Crystal & Symmetry & System & Theory & Remark & Result & lab value \\
\hline
B2 ZrRu & Pm-3m & - & optB86b-vdW & - & net magnetic moment μ 0.00 μB per atom & - \\
KSi$_{2}$P$_{3}$ & C2/c & - & MS2 & - & volume per atom 22.5 Å^3/atom & volume = 22.44 Å³/atom (296 K, diffraction) \\
CsGeB$_{3}$O$_{7}$ & Pna2$_{1}$ & geometry optimized with r2SCAN & r2SCANh & - & calculated E$_{gap}$ 6.45 eV & band gap = 5.76 eV \\
TiNiSb & F-43m & - & r2SCAN0 & - & lattice constant a 5.931 Å & a = 5.878 Å (diffraction) \\
CoF2 & P42/mnm & - & HSE06+D3 & D3 may have made this false; near a switch in D3 & elastic stiffness constant C$_{33}$ 207 GPa; elastic stiffness constant C$_{44}$ 40.1 GPa; elastic stiffness constant C$_{66}$ 92.0 GPa & - \\
CsCl-type rhodium aluminide & - & - & HSE06 & - & lattice constant a 2.968 Å & a = 2.986 Å (CsCl type) \\
zinc aluminate spinel & - & - & rev-vdW-DF2 & - & bulk modulus 196 GPa & bulk modulus = 208.5 GPa (gahnite, adiabatic, Brillouin scattering) \\
BN (boron nitride) & F-43m & - & PBE & - & optical permittivity ε$_{opt}$ 4.61 & electronic permittivity = 4.5 \\